DFT results

KVRe2O8 [P-3m1] by PBE+U => largest local magnetic moment (spin contribution) 2.420 Bohr magnetons
BaSrHfTiO6 [F-43m], -1.5% equibiaxial strain in (001) by r²SCANh => calculated direct band gap 3.807 eV
Y5Si3C [P63/mcm], +1.2% uniaxial strain along [1-100] by PBE => volume 22 A^3/atom
CdZnGa4O8 [C2/m] by PBE => CBM effective mass 0.18 m0
wurtzite InN [P63mc], +0.5% biaxial strain in the (0001) plane by GFN1-xTB (tight binding) (remark: without LO-TO splitting) => maximum zone-center phonon frequency (no LO-TO splitting) 429 cm^-1 [expt.: InN (F-43m): highest zone-centre phonon 457 cm⁻¹ (film, Raman scattering)]
LiInTe2 [R3m] by AM05 => volume 33 A^3/atom
TiVO4 [P21/m] by PBE => cell length a 5.885 Å, lattice parameter b 3.713 Å, unit-cell edge length c 9.020 Å, mass density 2.745 g/cc, average nearest-neighbor distance 1.798 Å, interaxial angle β in the conventional cell 91.42 degrees
Mn3FePd3Ni [Imm2], ε = +3% along [100], all other strain components zero by PBEsol (remark: not the ground state) => magnetization M 2.0 Bohr magnetons per atom
Ag3Fe [Fm-3m] by AM05 => volume 16 A^3/atom
Mo3Ni [Pm-3m] by PW91 => electronic density of states near the Fermi level (within about 0.2 eV) 0.859 states/eV per atom, average Fermi velocity 5.036 10⁵ m/s, Hill shear modulus 78.68 GPa, aggregate Young's modulus Y (VRH) 212.8 GPa, c11 286.8 GPa, c12 216.3 GPa
rutile (TiO2) by AM05 (remark: doubtful) => CBM effective mass 0.81 m0 [expt.: TiO2 (anatase, I41/amd): electron mass 1 m_e (smallest effective mass, slightly oxygen-deficient)]
β-Y2Si2O7, -1.5% equibiaxial strain in (001) by PBEsol => d_max from Si to its first coordination shell 1.639 Å, strain perpendicular to the (001) plane 1.740 %
SnGeSb2Te5 [Cm], -1% equibiaxial strain in (010) by LDA => volume 30 A^3/atom
YAgMnO4 [Pbcm] by PBE+U => calculated E_g sampled on the k-grid (possibly larger than the full-zone gap, set to 0 when less than 0.1 eV) 0.00 eV
HfMoCAs [P3m1] by PET-OMAD-S (machine-learned potential) => lowest optical phonon frequency at Γ (imaginary shown as negative) 115.5 cm^-1
SnSi9 [R3m] by HSE06 => calculated direct band gap 1.052 eV
ScRh3B [Pm-3m] by PBE => bulk modulus K 198 GPa
Zn2Cl3Br [P3m1] by r²SCAN+D3(BJ) => volume 22 A^3/atom
ZrGeSiO6 [P2] by PBE => volume 19 A^3/atom
WMoS4, isolated sheet, in-plane strain: -0.5%, biaxial by r2SCAN => conduction band minimum below the vacuum level 4.1 eV
PbAl2SnO6 [R32] by SevenNet-l3i5 (machine-learned potential) => volume 11 A^3/atom
antiperovskite Co3GaN by MACE-MPA-0 (machine-learned potential) => volume 11 A^3/atom
GeSiS2Se2 [C2] by mBJ => CBM effective mass 0.55 m0
Cs2MnTe2 [Ibam], ε = -4.5% along [010], all other strain components zero by SCAN => largest local magnetic moment (spin contribution) 4.388 Bohr magnetons